1. Co2RuO4 (Imma, orthorhombic), [010] axis strained uniaxially by -1%: DFT-PBE V/N 10.2 A^3/atom
2. YGaN2 (P3m1, trigonal): MACE-MPA-0 (machine-learned potential) (remark: without LO-TO splitting) highest-frequency Γ mode without LO–TO splitting 556 cm^-1
3. GeBr4 (P21/c, monoclinic): DFT (LDA) calculated minimum direct band gap 2.764 eV
4. Hf2TiCrN4 (P2/m), -1.5% biaxial strain in the (100) plane: MACE-MPA-0 (machine-learned potential) E_strain 5.867 meV atom⁻¹, ⟨σ∥⟩ (tension positive) -6.043 GPa
5. NaBr (Pm-3m, cubic), with the lattice vectors of NaCl: PW91 calculated minimum direct band gap 4.062 eV; vs measured: unstrained NaBr (Fm-3m): band gap 7.1 eV
6. MoTl6 (Fm-3m): DFT-PBEsol formation enthalpy 0.54 eV atom⁻¹
7. akimotoite (MgSiO3) (R-3, rhombohedral): DFT-PBE CBM effective mass 0.38 m0
8. ZrMoN2 (P-3m1, trigonal), [0001] axis strained uniaxially by +2%: PET-OMat-S (machine-learned potential) E_strain 4.691 meV atom⁻¹, longitudinal stress in uniaxial tension (+) or compression (−) 7.520 GPa
9. alpha-Ga2O3 (R-3c, rhombohedral), [0001] axis strained uniaxially by +2%: DFT-PBEsol cell parameter a 4.983 Å, c lattice constant 13.73 Å, crystal density 6.326 g cm⁻³, average nearest-neighbour interatomic distance 1.936 Å, d_min(Ga–first shell) 1.936 Å, largest Ga–ligand distance in the first coordination shell 2.088 Å; vs measured: unstrained Ga2O3 (α (corundum), R-3c): density 6.4762 g/cm³ (297 K, X-ray density); unstrained Ga2O3 (α, R-3c): a = 4.98, c = 13.43 Å
10. CsLiH4SO5 (Cm): PBE0@PBE calculated Eg 6.48 eV
11. Ti2Mo2C3 (R3m): DFT (r2SCAN) density of states within about 0.2 eV of the Fermi energy 0.522 states/eV per atom
12. TaHf2Si3C6 (P3m1, trigonal): PET-MAD-S 1.6 (machine-learned potential) arithmetic mean of the Voigt and Reuss shear moduli 88.62 GPa, polycrystalline Young's modulus (Hill) 229.3 GPa, elastic constant C11 345.7 GPa, elastic constant C12 98.74 GPa, elastic constant C13 91.11 GPa, elastic constant C33 421.4 GPa
13. Pb2TiRuO6 (P4/mmm, tetragonal): DFT-PBE crystal density 8.758 g cm⁻³, average nearest-neighbour interatomic distance 2.135 Å, cell parameter a 5.657 Å, c lattice constant 3.906 Å, average distance from the Pb site to its 12 nearest neighbors 2.807 Å
14. rutile FeF2 (P42/mnm): DFT-PBEsol maximum site-projected spin moment 3.487 μ_B; vs measured: ordered moment 4 μB (for Fe, 23 K)
15. rock-salt LiBr (Fm-3m), at 1.5 GPa: PBE+D4 V/N 19.1 A^3/atom; vs measured: LiBr (Fm-3m) at ambient pressure: volume 20.81 Å³/atom (diffraction)
16. AsSbSTe2 (R3m), at 4 GPa: HSE06@PBE (remark: doubtful: the step to a band edge, which was taken from another method's bands, may not hold here) calculated Eg 0.20 eV
17. GeBiSbS4, nanosheet: DFT (LDA) (remark: without LO-TO splitting) highest-frequency Γ mode without LO–TO splitting 291 cm^-1
18. γ-Si3N4: DFT-PBE incompressibility 294 GPa; vs measured: bulk modulus 317 GPa (room-temperature compression curve)
19. InGaSe2 (P-3m1, trigonal): PBEsol+D3 CBM effective mass 0.08 m0
20. pyrochlore In2Mn2O7, spins antiparallel between neighbouring (001) planes: DFT-PBEsol crystal density 6.549 g cm⁻³, average nearest-neighbour interatomic distance 1.942 Å
21. simple cubic Sb, under 0.5 GPa: RPBE DOS at the Fermi level 0.491 states/eV per atom, avg. Fermi velocity vF 16.02 10⁵ m/s, arithmetic mean of the Voigt and Reuss shear moduli 24.68 GPa, polycrystalline Young's modulus (Hill) 64.44 GPa, elastic constant C11 138.5 GPa, elastic constant C12 13.64 GPa; vs measured: Sb (R-3m) at ambient pressure: shear modulus 19.61 GPa (polycrystal, 298 K), Young's modulus 77.9 GPa (as-cast)
22. LuGaAl2S6 (R3, rhombohedral): HSE06@PBE calculated minimum direct band gap 2.670 eV
23. Ba3NBi (P63/mmc): DFT-PBE (remark: without LO-TO splitting) highest-frequency Γ mode without LO–TO splitting 426 cm^-1
24. Ba3ZrTi2O9 (P4mm, tetragonal), [100] axis strained uniaxially by +2.4%: DFT-PBEsol V/N 13.4 A^3/atom